DFT results

Formula; Space group; Theory; Result; experiment
monoclinic NaAsS2; #14; r2SCAN+rVV10; theoretical least direct gap 1.66 eV; band gap = 2.23 eV
LiTlO2; I41/amd; hybrid DFT (HSE06); theoretical least direct gap 2.50 eV; -
orthorhombic In4As2Se3; #44; hybrid DFT (HSE06); theoretical least direct gap 0.92 eV; -
orthorhombic cesium silver zirconium selenide CsAgZrSe3; #63; hybrid DFT (HSE06); theoretical least direct gap 1.07 eV; -
tetragonal cesium lanthanum molybdenum oxide CsLaMo2O8; #126; hybrid DFT (HSE06); theoretical least direct gap 5.39 eV; -
triclinic tantalum trisulphide (TaS3); #2; hybrid DFT (HSE06); "theoretical least direct gap 1.21 eV; theoretical band gap with spin-orbit coupling 0.91 eV"; "TaS3 (orthorhombic, C2221): band gap = 0.14 eV (Peierls (CDW) gap 2Δ, below the Peierls transition, resistivity); TaS3 (phase not stated): optical gap = 0.16 eV (charge density wave state, full gap 2Delta, optical conductivity)"
orthorhombic silver tantalum sulfide AgTaS3; #63; hybrid DFT (HSE06); "theoretical least direct gap 0.89 eV; density 6.84 g/cm³; energy above competing phases 19 meV/atom"; AgTaS3 (phase not stated): density = 6.82 g/cm³ (orthorhombic, layered)
orthorhombic silver gold telluride AgAuTe; #63; hybrid DFT (HSE06); "theoretical least direct gap 0.97 eV; density 8.52 g/cm³"; -
tetragonal lithium tetrachlorogallate (LiGaCl4); #82; r2SCAN+rVV10; theoretical least direct gap 5.27 eV; -
calcite-type AlBO3; R-3c; hybrid DFT (HSE06); theoretical least direct gap 8.06 eV; -
K2GeF6; P63mc; hybrid DFT (HSE06); theoretical least direct gap 8.79 eV; -
molybdomenite (lead(II) selenite); -; hybrid DFT (HSE06); theoretical least direct gap 4.17 eV; band gap = 3.17 eV